crystal, space group, case, functional, remark, calculated VBM–CBM gap [eV], experimental value
ZrCoAs, P4/nmm, -, RPBE, -, 0.00, -
TiSiC2, R3m, -, GW (G0W0@PBE), -, 1.75, -
Ge2SbGaTe5, P3m1, +3% biaxial strain in the (0001) plane, GGA-PBEsol, -, 0.00, -
GeBiSb3Te7, P3m1, -, r²SCAN, -, 0.28, -
cubic lead hafnium oxide, -, -, LAK, -, 3.02, "PbHfO3 (perovskite, Pbam): band gap 3.4 eV (optical measurement)"
MgSc2GeO6, P4/mmm, -, GGA-PBEsol, -, 0.95, -
MoPtNiAl3, Amm2, uniaxial [100] strain of +2.4%, r²SCAN, -, 0.00, -
titanium orthosilicate, Cmmm, -, GW (G0W0@PBEsol), -, 2.89, -
BaSrZrTiO6, Pmm2, +3% (001) biaxial strain, GGA-PBE, -, 2.27, -
LaGaSc2O6, R3, -, vdW-DF-cx, -, 4.28, -
NbW3S7Se, Cm, uniaxial [100] strain of -2%, vdW-DF2, -, 0.00, -
ScInO3, P63/mmc, -, PBE0, -, 4.26, -
Ge2N2O, Cmc21, external pressure of 4 GPa, GGA-PBE, -, 3.03, -
wurtzite beryllium monoxide, -, uniaxial [0001] strain of +3%, GGA-PBEsol, -, 7.15, "unstrained BeO (wurtzite, P63mc): band gap 10.6 eV"
LaSc2LuO6, R32, -, GGA-PBE, -, 3.77, -
2H-tungsten(IV) sulfide, P63/mmc, -, LDA, -, 0.92, "band gap 1.35 eV (2H, single crystal, 300 K, indirect, optical absorption)"
KYCdN2, Pmm2, constrained to the RbYCdN2 lattice, LDA, doubtful: the gap is so narrow that the bands may be crossed or inverted, 0.11, -
ZrTi3O8, P-4m2, -, r²SCAN, -, 2.42, -
wurtzite zinc monoselenide, P63mc, +0.75% (0001) biaxial strain, MS2, -, 1.72, "unstrained ZnSe (wurtzite, P63mc): band gap 2.79 eV (300 K, direct, light polarized normal to c, photoconductivity)"
trimanganese tetroxide, Fdd2, -, optB88-vdW, -, 0.72, -
WMoS4, P-6m2, +1% biaxial strain in the (0001) plane, GFN1-xTB (tight binding), -, 0.73, "unstrained WMoS4 (alloy, P63/mmc): band gap 1.4 eV (photoluminescence at ambient conditions)"
Ni2PdIn3, Cmmm, "(001) in-plane biaxial strain of +3%, no out-of-plane cell relaxation", GGA-PBEsol, -, 0.00, -
BiInS3, R3c, -, PBE0@PBE, -, 2.41, "BiInS3 (Pnma): band gap 1.3 eV (film, 500 nm, optical absorption)"
Pb2Ti4O9F2, C2/m, under +3.38% shear between [010] and [100], HSE, -, 3.73, "unstrained Pb2Ti4O9F2 (C2/m): band gap 3.0 eV (powder, UV-visible diffuse reflectance)"
CoPbH3, Cmcm, "(010) in-plane biaxial strain of +2.4%, no out-of-plane cell relaxation", r2SCAN+rVV10, -, 0.00, -
C15 ZrV2, -, -, SCAN, -, 0.00, "band gap 0 eV (a metal, no gap)"
MgZnO2, Pmn21, -0.8% (001) biaxial strain, AM05, -, 1.95, "Mg0.5Zn0.5O (alloy): band gap 4.5 eV (film, metastable solid solution)"
Ba2HgZnO4, P4/mmm, -2% (001) biaxial strain, HSEsol, -, 0.31, -
Ca2Sb, I4/mmm, -, r²SCAN, doubtful: so small a gap may close between the k-points, 0.06, -
cubic perovskite lead titanium oxide, -, -, PBE0, -, 3.47, -
YNbO4, P21, -, HSE06@PBE, -, 4.70, YNbO4 (C2/c): optical gap 4.4 eV (luminescence excitation spectrum)
Al3As2Sb, P3m1, constrained to the Ga3As2Sb lattice, PBE+D3, -, 0.58, -